MnP-type PtGe [Pnma] was studied in revTPSS, where its V/N equals 16.1 Å^3/atom. In experiments on it, the volume is 16.14 Å³/atom (diffraction).
Hg2SO4 [P2/c] was studied in LAK, where its lattice parameter a equals 6.421 Å, its unit-cell parameter b equals 4.442 Å, its c lattice constant equals 8.470 Å and its β equals 92.21 °. In experiments on it, a = 6.277, b = 4.429, c = 8.36 Å (single crystal, 295 K, single-crystal X-ray diffraction, on the paper's own axes).
Within r2SCANh, zircon-type yttrium arsenate [I4_1/amd, #141] is found to have a V/N of 13.0 Å^3/atom. In experiments on YAsO4 (I41/amd), the volume is 12.40 Å³/atom (diffraction).
Within PBE+D3, orthorhombic Na2W2O7 (sodium ditungstate) [Cmce, #64] (remark: D3 may have made this false) is found to have a V/N of 14.7 Å^3/atom. When it is measured, the volume is 14.36 Å³/atom (diffraction).
KTP-type thallium titanyl phosphate was studied in PBE+D3 (remark: D3 may have made this false), where its lattice parameter a equals 13.101 Å, its unit-cell parameter b equals 6.590 Å and its c lattice constant equals 10.581 Å. Experiment gives it a = 12.906, b = 6.468, c = 10.519 Å (293 K, diffraction, on the paper's own axes).
MnV2O4 [Fd-3m] was studied in r2SCAN meta-GGA, where its cohesive energy (Ec) equals 5.90 eV atom⁻¹.
Within r2SCAN meta-GGA, monoclinic Sn5Cu6 [C2/c, #15] is found to have a cohesive energy (Ec) of 3.57 eV atom⁻¹.
Within r2SCAN meta-GGA, HfGeO4 [I41/a] is found to have a lattice parameter a of 4.856 Å and a c lattice constant of 10.501 Å. In experiments on it, a = 4.85, c = 10.5 Å (scheelite).
Within PBE+D3, AlTa4C3 MAX phase is found to have an E_form of -0.55 eV atom⁻¹.
rhombohedral lanthanum aluminate [R-3c, #167] was studied in r2SCAN+D4, where its E_form equals -3.68 eV atom⁻¹. In experiments on it, the formation enthalpy is -3.7185 eV/atom (298 K).
monoclinic MoCeO4Cl [Pc, #7] was studied in vdW-DF3-opt2, where its V/N equals 15.2 Å^3/atom. Experimentally, it has a volume of 15.71 Å³/atom (297 K, diffraction).
Within CAM-B3LYP, K3SmGa3B12S12I [P6322] (on the r2SCAN structure) (remark: 4f levels left out) is found to have a calculated bandgap energy of 6.40 eV. Measurements on it find an optical gap of 2.35 eV (diffuse reflectance).
orthorhombic Rb4GeP4Se12 [Pca2_1, #29] was studied in RPBE (remark: it relaxed far from the starting structure), where its V/N equals 39.1 Å^3/atom. Measurements on it find a volume of 30.18 Å³/atom (293 K, diffraction).
Within rev-vdW-DF2, chalcopyrite copper gallium diselenide [I-42d, #122] is found to have a V/N of 22.3 Å^3/atom. In the lab, it shows a volume of 21.76 Å³/atom (293 K, diffraction).
rock-salt SrS [Fm-3m] was studied in HSE06 hybrid DFT, where its calculated direct band gap equals 3.98 eV. When it is measured, the smallest direct gap is 4.83 eV (NaCl type, single crystal, 2 K, direct gap at X point).
L10 IrNb was studied in revPBE, where its E_form equals -0.54 eV atom⁻¹.
Within r2SCANh, orthorhombic VAgK2S4 [Fddd, #70] is found to have a calculated bandgap energy of 2.23 eV.
orthorhombic SrGa2S4 (strontium thiogallate) [Fddd, #70] (on the r2SCAN structure) was studied in LC-ωPBE, where its calculated bandgap energy equals 8.94 eV. As measured, it has a band gap of 4.4 eV (orthorhombic).
tetragonal CuFeS2 (copper iron sulfide) [I-42d, #122] was studied in PBE0 (remark: the highest polar mode's), where its TO(Γ) frequency equals 358 1/cm.
Within PET-OMATPES (a learned potential that was trained on r2SCAN), at its own relaxed structure and not DFT's, α-beryllium sulfate is found to have an E_form of -1.98 eV atom⁻¹. As measured, it has a formation enthalpy of -2.0818 eV/atom (α, 298 K).
ThCr2Si2-type BaPd2As2 [I4/mmm] was studied in AM05, where its V/N equals 20.6 Å^3/atom.
gamma′-tetrairon nitride [Pm-3m, #221] was studied in r2SCAN-L, where its E_form equals -0.05 eV atom⁻¹. Measurements on it find a formation enthalpy of -10.89 kJ/mol (powder, 298 K, literature value from thermochemical tables).
Within vdW-DF2, tetragonal SnFeRh2 [I4/mmm, #139] is found to have a spin magnetic moment of Rh of 0.43 μ_B and a spin magnetic moment of Fe of 3.13 μ_B.
orthorhombic Mg10Si3O18H4 [Pnn2, #34] was studied in vdW-DF2, where its incompressibility equals 132 GPa. As measured, Mg10Si3O18H4 (superhydrous phase B, Pnnm) has a bulk modulus of 132 GPa (300 K).
tetragonal ordered In0.5Al0.5P [I-42d, #122] was studied in revPBE, where its E_form equals -0.43 eV atom⁻¹.
Within vdW-DF-cx, hexagonal Sn3Sc5 [P6_3/mcm, #193] is found to have a net magnetic moment μ of 0.00 μ_B/atom.
Within AM05, scheelite strontium tungstate [I4_1/a, #88] is found to have a lattice parameter a of 5.434 Å and a c lattice constant of 11.960 Å. Experiment gives it a = 5.408 Å (X-ray powder diffraction).
monoclinic CeTl2P2S7 [P2_1/c, #14] (on the r2SCAN+rVV10 structure) was studied in HISS, where its calculated direct band gap equals 3.56 eV.
Within vdW-DF-cx, hexagonal Sn3Y5 [P6_3/mcm, #193] is found to have a V/N of 27.6 Å^3/atom. As measured, it has a volume of 28.03 Å³/atom (diffraction).
Within PBE+D3, seligmannite CuPbAsS3 (remark: of the electrons alone, at long wavelengths) is found to have an index of refraction of 3.22 and a birefringence Δn of 0.121.
monoclinic FeTe2O5Br [P2_1/c, #14] was studied in revTPSS, where its calculated direct band gap equals 1.26 eV.
perovskite strontium germanate was studied in RPBE, where its incompressibility equals 142 GPa. In experiments on SrGeO3 (Pm-3m), the bulk modulus is 203 GPa (powder, synchrotron X-ray diffraction at 22-55 GPa).